When Heusler FeCo2Ge is calculated with PET-OMat-S (machine-learned potential), the formation energy is -0.17 eV/atom. Measurements on FeCo2Ge (Fm-3m) find a formation enthalpy of -46.39 kJ/mol, or -0.1202 eV/atom (powder, 298 K, high-temperature direct synthesis calorimetry).

When Fe9PtPd2 [P4/mmm] is calculated with AM05 (remark: doubtful: it includes the strain energy of another functional's geometry), the formation energy is 0.05 eV/atom.